We ran N12 on LuYTa₂O₈ (P2) and found that its calculated smallest direct gap is 4.434 eV. When NS2O (P-1) is calculated with r2SCAN+D3(BJ), the lowest optical phonon at the zone centre (negative if imaginary) is 36.89 cm⁻¹. We ran r2SCAN meta-GGA on LaZn₄ (I4/mmm) and found that its formation energy is -0.29 eV/atom. Experiment gives LaZn4 (Cmcm) a formation enthalpy of -162 kJ/mol (powder, 298 K, solution calorimetry in liquid tin). When Li₂PdAl (F4̄3m) is calculated with DFT (PBEsol), the electron-phonon coupling constant λ is 0.355 and the electrons' mean free path at 300 K is 11.82 nm.